crystal, space group, case, functional, intrinsic resistivity at 300 K [μΩ-cm], measured
Sc3ZnGa3Ge2, "P-62m, #189", -, GGA-PBEsol, 47.2, -
Ti2TaMo2, "R-3m, #166", -, r²SCAN, 47.2, -
Mo4C3, "R3m, #160", -, r²SCAN, 52.4, -
TaIrRhNi, "Pmmm, #47", -, r²SCAN, 21.0, -
TiHfNi, "Fmmm, #69", lattice fixed to that of TiTaNi, GGA-PBEsol, 79.8, -
CaPdAgSi2, "I-4m2, #119", -, GGA-PBEsol, 15.2, -
Pt2Cu3Al3, "P-62m, #189", -, r²SCAN, 11.9, -
CoGe2, "Pnnm, #58", -, r²SCAN, 29.9, CoGe2 (phase not stated): resistivity 35 μΩ cm
HfCuSn, "F-43m, #216", -, r²SCAN, 24.4, -
SrLaRu2Sn2, "P4mm, #99", -, GGA-PBEsol, 103.6, -
MgAg2Zn, P4/mmm, -, GGA-PBEsol, 5.0, -
Zr6C2B, "P-31m, #162", -, GGA-PBEsol, 37.1, -
CaIrGe3, "I4mm, #107", -, r²SCAN, 31.6, -
PtAl7, "P2/m, #10", -, GGA-PBEsol, 10.7, -
delafossite PdCoO2, "R-3m, #166", uniaxial strain ∥ [0001]: +0.5%, GGA-PBEsol, 4.5, "unstrained PdCoO2 (R-3m): resistivity 3.65 μΩ cm (in the basal plane, 300 K, four top contacts)"
Ba2Ag2SnAs, "P-6m2, #187", -, r²SCAN, 51.9, -